Simulation summary

[HSE] scheelite-type LaAsO4: volume = 13.3 Å³ per atom
[r²SCAN] wurtzite MgSe (P6_3mc): volume = 26.2 Å³ per atom
[r²SCAN] TaTiLaO6 (Pna2_1): volume = 12.6 Å³ per atom
[r²SCAN+rVV10] tetragonal TlSe (I4/mcm): volume = 28.3 Å³ per atom [expt.: volume = 28.02 Å³/atom (diffraction)]
[r²SCAN+rVV10] HgCd2Te3 (P3m1): volume = 34.6 Å³ per atom
[r²SCAN+rVV10] Cr3C2 (Cmcm): volume = 9.1 Å³ per atom [expt.: Cr3C2 (Pnma): volume = 8.98 Å³/atom (diffraction)]
[r²SCAN] HgTeO3 (P-1): volume = 15.9 Å³ per atom
[HSE] Ruddlesden–Popper Al2Nd2SrO7: volume = 11.6 Å³ per atom
[r²SCAN+rVV10] In4As3P (P-43m): volume = 27.4 Å³ per atom
[r²SCAN] CeRhZn2 (Cmcm): volume = 18.5 Å³ per atom
[r²SCAN] Ir2In5 (C2/c): volume = 20.7 Å³ per atom
[r²SCAN] V6CuO15 (P1): volume = 11.9 Å³ per atom
[r²SCAN] Zr2HfN2 (Immm): volume = 14.4 Å³ per atom
[r²SCAN+rVV10] NiTa2Se4 (P-3m1): volume = 18.9 Å³ per atom
[r²SCAN] Nb7FeLi24O28 (P1): volume = 9.8 Å³ per atom
[r²SCAN] PtIr3La6 (R3): volume = 27.1 Å³ per atom
[GGA-PBEsol] Al4Au4Sr3 (I-43m): volume = 23.1 Å³ per atom
[r²SCAN] WKN2 (I-42d): volume = 18.3 Å³ per atom
[r²SCAN+U] Mn2Ni3Li5O10 (P-1): volume = 8.6 Å³ per atom
[HSE] ZnMgLi2N2 (P-4m2): volume = 9.8 Å³ per atom
[r²SCAN] ordered Hf0.75Zr0.25N (R-3m): volume = 11.7 Å³ per atom
[r²SCAN] VMoO3 (R3c): volume = 10.6 Å³ per atom
[r²SCAN] W17IrZn18N36 (P1): volume = 9.9 Å³ per atom
[r²SCAN] GdCo2Ge2 (I4/mmm): volume = 15.7 Å³ per atom